Calculated properties

formula; symmetry; system; theory; calculated Eg^dir [eV]; lab value
MgCdZnO3; P-3m1, No. 164; -1% [0001] uniaxial strain; HSE06; 2.736; -
monoclinic AlNbO4; -; +3% [010] uniaxial strain; GAM; 3.646; -
Rb2Cd2F4BrCl; I4mm, No. 107; under 2 GPa; HSE06; 4.371; -
zinc-blende MgTe; -; (111) in-plane biaxial strain of -1%; r2SCAN; 3.115; unstrained MgTe (F-43m): band gap 3.5 eV (quoted in the Experimental column of Table 1)
SbNO; I212121, No. 24; -; BEEF-vdW; 1.344; -
CdAs2; I4122, No. 98; [110] axis strained by -2.25%, remaining dimensions unchanged; PBEsol; 0.813; -
Hg2Te2Se3S; Cm; -; rVV10; 0.311; -
CsO4I; F-43m; -; r²SCAN-L; 2.679; -
Ca2NH; R-3m, No. 166; -; r2SCAN; 2.344; -
ordered MgS0.2Se0.8; I4/mmm, No. 139; (001) in-plane biaxial strain of -0.75%; LDA; 2.013; -
RbPbIrH6; F-43m, No. 216; -; PBEsol; 2.092; -
B3NP2; Imm2, No. 44; -3% [010] uniaxial strain; HSE06; 2.113; -